DFT results

| Crystal | Space group | Case | Method | Remark | Result | experimental value |
|---|---|---|---|---|---|---|
| (112̄0)-oriented B₂NP surface | R3m | 5.8 Å slab | PBEsol | - | electron affinity 4.27 eV | - |
| bismuth trisulfide | R3̄m | - | PBE+D3(BJ) | - | volume 25.4 Å³/atom | Bi2S3 (Pnma): volume 24.91 Å³/atom (diffraction) |
| ordered MoS₁.₇₅Se₀.₂₅ | Cm | - | optB88-vdW | - | calculated widest gap near the Fermi level 0.858 eV; calculated gap between filled and empty levels 0.858 eV | - |
| PtPdSi | I-4m2 | neutral Si vacancy, 24-atom cell | PBEsol | - | density of states within about 0.4 eV of the Fermi level 0.277 states/eV per atom | - |
| (100)-oriented PtNiGe₂ surface | Pmn2₁ | 7.2 Å slab | PBE | - | density of states within about 0.2 eV of the Fermi level 0.516 states/eV per atom | - |
| (010)-oriented ordered Ga₀.₇₅Al₀.₂₅P₀.₇₅As₀.₂₅ surface | Cm | 9.8 Å slab | HSE06@PBE | - | electron affinity 4.10 eV | - |
| (101̄0)-oriented thallium bismuth ditelluride surface | R3̄m | 4.0 Å slab | HSE03 | - | calculated band gap 0.00 eV | - |
| FePdSi2 | P21 | - | r²SCAN | doubtful: it includes the strain energy of another functional's geometry | formation energy -0.24 eV/atom | - |